DFT results

Formula; Space group; Case; Functional; Remark; Result; measured
hieratite (K2SiF6); -; +3% biaxial strain in the (001) plane, other dimensions held; PBE; -; theoretical band gap 6.89 eV; unstrained K2SiF6 (Fm-3m): optical gap = 9.6 eV (powder, 7.3 K, exciton peak in synchrotron VUV luminescence excitation spectrum)
WC-type MoP; -; +1.6% uniaxial strain along [11-20]; PBE; -; volume 14.7 Å³/atom; unstrained MoP (P-6m2): volume = 14.35 Å³/atom (diffraction)
Ga2PSb; P-4m2, No. 115; -; r²SCAN; -; theoretical smallest direct gap 0.541 eV; -
AuTh; Cmcm, No. 63; +0.5% biaxial strain in the (001) plane; PBEsol; -; "density of states within about 0.2 eV of the Fermi level 1.063 states/eV per atom; mean Fermi velocity 3.343 10⁵ m/s; energy relative to the unstrained cell 0.407 meV/atom; mean in-plane stress, positive in tension 0.564 GPa"; -
GeHf3O8; Cmcm, No. 63; -; MACE-MPA-0 (machine-learned potential); -; formation energy -3.18 eV/atom; -
MoSeTe; P63mc, No. 186; +1% biaxial strain in the (0001) plane; PBE+D2; -; "energy relative to the unstrained cell 2.647 meV/atom; mean in-plane stress, positive in tension 1.823 GPa"; -
rutile-type ZrO2; P42/mnm, No. 136; -0.5% biaxial strain in the (001) plane; PBEsol; -; volume 12.6 Å³/atom; unstrained ZrO2 (P21/c): volume = 11.70 Å³/atom (diffraction)
NbTiBa2O6; P4/mmm, No. 123; at 10 GPa; MACE-MPA-0 (machine-learned potential); -; volume 13.0 Å³/atom; -
InBNP; P3m1, No. 156; -; r²SCAN; -; volume 13.9 Å³/atom; -
PdNi; R-3m, No. 166; -; LDA; -; "density of states within about 0.2 eV of the Fermi level 1.636 states/eV per atom; mean Fermi velocity 2.959 10⁵ m/s; spin polarisation near the Fermi level -70.54 %; largest spin moment on one atom 0.769 μB"; -
NbBiSn2O6; P4/mmm, No. 123; -; PBEsol; doubtful: it includes the strain energy of another functional's geometry; formation energy -1.37 eV/atom; -
VWS2Se2; P-6m2, No. 187; -2% uniaxial strain along [1-100]; LDA; -; "density of states within about 0.2 eV of the Fermi level 0.560 states/eV per atom; largest spin moment on one atom 0.000 μB"; -